| Compound | Space group | Case | Method | Remark | Result | measured |
|---|---|---|---|---|---|---|
| InGaAlN$_{3}$ | P3m1 | uniaxially strained by -1% along [0001] | DFT-HSE06 | - | calculated lowest direct bandgap 2.025 eV | - |
| chalcopyrite magnesium silicon nitride | - | - | DFT-HSE06 | - | calculated lowest direct bandgap 4.975 eV | MgSiN2 (Pna21): smallest direct gap = 6.35 eV (film, optical transmittance) |
| Ga$_{3}$P$_{2}$As | Pmn2$_{1}$ | - | LMBJ | - | calculated lowest direct bandgap 2.103 eV | - |
| Ag3PO4 | I-42m | - | DFT-HSE06 | - | calculated lowest direct bandgap 2.355 eV | - |
| HgTe | F-43m | at 6 GPa | DFT-HSE06 | - | calculated lowest direct bandgap 0.288 eV | HgTe (F-43m) at ambient pressure: band gap = 0.0 eV (300 K) |
| K3In2Br5 | I4/mmm | +1.12% shear strain between [110] and [001] | TASK | doubtful: the differences between the cells may be largely numerical noise or rounding | calculated lowest direct bandgap 3.443 eV | - |
| Li$_{4}$SrSb$_{2}$ | R$\bar{3}$m | - | SCAN0 | - | calculated lowest direct bandgap 2.938 eV | - |
| HfSn$_{3}$O$_{8}$ | Pm | - | r2SCAN50 | - | calculated lowest direct bandgap 7.566 eV | - |
| CuAu-ordered GaAlN2 | P-4m2 | +1.12% shear strain between [100] and [001] | DFT-HSE06 | - | calculated lowest direct bandgap 4.208 eV; E$_{strain}$ 0.760 meV atom⁻¹; shearing stress (τ) 1.984 GPa | - |
| 3R-silver gallium oxide | - | shear strain of +1.5% between the [11$\bar{2}$0] and [0001] directions | DFT-PBEsol | - | calculated lowest direct bandgap 1.839 eV | unstrained AgGaO2 (β, cristobalite structure, Pna21): band gap = 2.18 eV |
| zinc selenide | P6$_{3}$/mmc | - | DFT-HSE06 | doubtful | calculated lowest direct bandgap 1.741 eV | ZnSe (F-43m): band gap = 2.7 eV (bulk) |
| BaCu2GeS3Se | P1 | -2% biaxial strain in the (100) plane | rVV10 | - | calculated lowest direct bandgap 0.754 eV | - |
| SnSi$_{2}$Ge$_{3}$ | I$\bar{4}$m2 | - | mBJ | - | calculated lowest direct bandgap 0.746 eV | - |
| stannite Cu2HgGeTe4 | I-42m, #121 | same cell size and shape as Cu2HgSnTe4 | DFT-HSE06 | - | calculated lowest direct bandgap 0.204 eV | - |
| Y$_{5}$LaN$_{6}$ | C2/m | - | HISS | - | calculated lowest direct bandgap 1.802 eV | - |
| Nb$_{2}$MoO$_{8}$ | P1 | +2.4% biaxial strain parallel to (001), zero out-of-plane strain | DFT-HSE06 | - | calculated lowest direct bandgap 3.905 eV | - |